| Compound | Space group | System | Functional | Theoretical band gap [eV] | measured |
|---|---|---|---|---|---|
| Nb3O8Ru | R-3 | - | PBEsol | 0.00 | - |
| WSe2 | - | sheet | r2SCAN | 1.64 | - |
| tetragonal O3PbTi | P4mm | fixed BaTiO3 cell | r2SCAN+rVV10 | 2.04 | - |
| WHf3O8 | P2/m | - | WC | 0.00 | - |
| Sn2GeSi | P3m1 | +2% uniaxial strain along [0001] | PBEsol | 0.00 | - |
| C2SiTi | P6_3mc | (0001) in-plane biaxial strain of +2%, no out-of-plane cell relaxation | r2SCAN | 1.34 | - |
| ordered TiNb0.5Ta0.5Si2 | Pmmm | -0.8% (010) biaxial strain | PBE | 0.00 | - |
| rutile-type O2Si | - | - | r2SCAN | 5.79 | optical gap 8.75 eV (single crystal, 290 K, optical absorption threshold) |